DFT results

DFT (r2SCAN) run on LiMgPdSn-type MnFeCoGe finished: magnetisation = 1.71 T, spin polarisation at Fermi level = -53 %; vs measured: saturation moment per atom = 1.05 μB (polycrystal, 3 K, vibrating sample magnetometry)
DFT (r2SCAN) run on Fe2Ni8Rh (C2/m) finished: magnetisation = 1.20 T, spin polarisation at Fermi level = -68 %
DFT (r2SCAN) run on SrLa6In5 intermetallic (Immm) finished: magnetisation = 0.028 T, spin polarisation at Fermi level = 14 %
r²SCAN+U run on europium plutonium molybdenum oxide (Eu2PuMoO6) (C2/m) finished: magnetisation = 1.64 T, spin polarisation at Fermi level = 100 %
DFT (r2SCAN) run on scandium magnesium nitride (Sc3MgN) (Pm) finished: magnetisation = 0.018 T, spin polarisation at Fermi level = -21 %
DFT (r2SCAN) run on AgPt3O6 (Cmmm) finished: magnetisation = 0.060 T, spin polarisation at Fermi level = -38 %
DFT (r2SCAN) run on ZrVPt6 (P4/mmm) finished: magnetisation = 0.15 T, spin polarisation at Fermi level = 40 %
DFT (r2SCAN) run on CuPdAsO6 (P-31c) finished: magnetisation = 0.26 T, spin polarisation at Fermi level = -99 %
DFT (r2SCAN) run on MnNi2Ir intermetallic (P4/mmm) finished: magnetisation = 1.13 T, spin polarisation at Fermi level = 28 %
DFT (r2SCAN) run on CoNi7 intermetallic (Fm-3m) finished: magnetisation = 0.95 T, spin polarisation at Fermi level = -72 %
DFT (r2SCAN) run on cerium neptunium tantalum nitride (Ce2NpTaN6) (P21/c) finished: magnetisation = 0.17 T, spin polarisation at Fermi level = 100 %
DFT (r2SCAN) run on lanthanum manganese boride (LaMn2B2) (I4/mmm) finished: magnetisation = 0.71 T, spin polarisation at Fermi level = -38 %
DFT (r2SCAN) run on PdPt3Cu2 intermetallic (P-3m1) finished: magnetisation = 0.074 T, spin polarisation at Fermi level = -23 %
DFT (r2SCAN) run on iron nickel germanide (Fe8Ni2Ge) (C2/m) finished: magnetisation = 2.07 T, spin polarisation at Fermi level = -48 %
DFT (r2SCAN) run on SrCa2Au intermetallic (Pnma) finished: magnetisation = 0.028 T, spin polarisation at Fermi level = 18 %
DFT (r2SCAN) run on Sc3SnCN (P-3m1) finished: magnetisation = 0.019 T, spin polarisation at Fermi level = -32 %